Simulation summary

Compound; Symmetry; System; Method; Calculated band gap [eV]; measured
Cs2Be2BrCl5; Cm, monoclinic; -; HSE06 hybrid DFT; 6.72; -
Pt7Cu; Fm-3m, cubic; -; HSE12+SOC; 0.00; -
In5P2As3; I-4m2; on the lattice of In5P2Sb3; HISS; 0.36; In5P2As3 (alloy, F-43m): band gap 0.79 eV (film, 77 K, photoluminescence)
Rb2N3I; P4/mbm, tetragonal; -; HSE06 hybrid DFT; 5.12; -